formula, space group, case, measured, functional, result
MgN2Si, No. 156, -, "MgN2Si (Pna21): smallest direct gap = 6.35 eV (film, optical transmittance)", HSE06+D3(BJ), theoretical smallest direct gap 2.865 eV
Ge2NiPt3Si2, No. 6, -2.4% uniaxial strain along [001], -, DFT (PBEsol), "density of states within about 0.4 eV of the Fermi level 0.274 states/eV per atom; energy relative to the unstrained cell 4.120 meV/atom; uniaxial stress, positive in tension -3.783 GPa"